Simulation summary

| crystal | space group | system | experiment | method | volume per atom [Å³/atom] |
|---|---|---|---|---|---|
| magnesium zinc oxide MgZnO2 | P4/mmm, no. 123 | +2.4% biaxial strain in the (001) plane | - | AM05 | 9.9 |
| zinc-blende ZnS | F-43m, no. 216 | -2% biaxial strain in the (001) plane | unstrained ZnS (F-43m): volume 19.09 Å³/atom (diffraction) | Stillinger-Weber (force field) | 19.5 |
| RbW3 | Fm-3m | - | - | PW91 | 18.7 |
| NbMoHfC | P-6m2 | - | - | DFT (PBEsol) | 15.2 |
| LaScO3 | P-6m2 | at 3 GPa | LaScO3 (Pnma) at ambient pressure: volume 13.31 Å³/atom (diffraction) | rev-vdW-DF2 | 18.2 |
| zincite (ZnO) | - | +1% biaxial strain in the (0001) plane | unstrained ZnO (P63mc): volume 11.80 Å³/atom (diffraction) | DFT (PBEsol) | 11.9 |
| intermetallic TaCoNiAl | P4mm, no. 99 | - | - | SevenNet-0 (machine-learned potential) | 12.9 |
| intermetallic Ru2Al3 | I4/mmm, no. 139 | - | - | MACE-MPA-0 (machine-learned potential) | 13.8 |